Calculated properties

1. fcc Ni: GGA-PBE elastic constant C12 158.3 GPa, elastic constant C44 128.3 GPa, largest spin moment on one atom 0.627 μB, Poisson's ratio (Hill average) 0.296, longitudinal speed of sound in a polycrystal 5.984 km/s, transverse speed of sound in a polycrystal 3.223 km/s [measured: C12 155 GPa (single crystal, mean of published measurements), C44 125 GPa (single crystal, 300 K), ordered moment 0.62 μB (for Ni, neutron scattering), Poisson's ratio 0.31 (293 K), longitudinal speed of sound 5.63 km/s (from measured elastic properties), transverse speed of sound 3 km/s (isotropic)]